Relaxed structures from a DFT study of wurtzite CdSe (P63mc) with Ga on 6.25% of the Cd sites (1.1×10²¹ cm⁻³); periodic array of neutral dopants, at the undoped r2SCAN+rVV10 lattice

They can include metastable forms, forms that only their symmetry keeps from distorting, and reference structures, such as a clean host or a free molecule. Many lattices were held, and may come from another functional.

A doped cell (Cd15GaSe16), relaxed in r2SCAN on the undoped crystal's lattice:
{"group": "P3m1", "cell": {"a": 8.633, "c": 14.086}, "sites": [["Cd", "1a", 0, 0, 0.2538], ["Cd", "1a", 0, 0, 0.7464], ["Cd", "1b", "1/3", "2/3", 0.5002], ["Cd", "3d", 0.0002, 0.5001, 0.7514], ["Cd", "3d", 0.0021, 0.5011, 0.2476], ["Cd", "3d", 0.3306, 0.1653, 0.9994], ["Cd", "3d", 0.3355, 0.1677, 0.4994], ["Ga", "1b", "1/3", "2/3", 0.0006], ["Se", "1a", 0, 0, 0.065], ["Se", "1a", 0, 0, 0.5589], ["Se", "1b", "1/3", "2/3", 0.3121], ["Se", "1b", "1/3", "2/3", 0.8223], ["Se", "3d", 0.0009, 0.5005, 0.5637], ["Se", "3d", 0.0137, 0.5068, 0.0569], ["Se", "3d", 0.3316, 0.1658, 0.8119], ["Se", "3d", 0.3367, 0.1684, 0.3106]]}
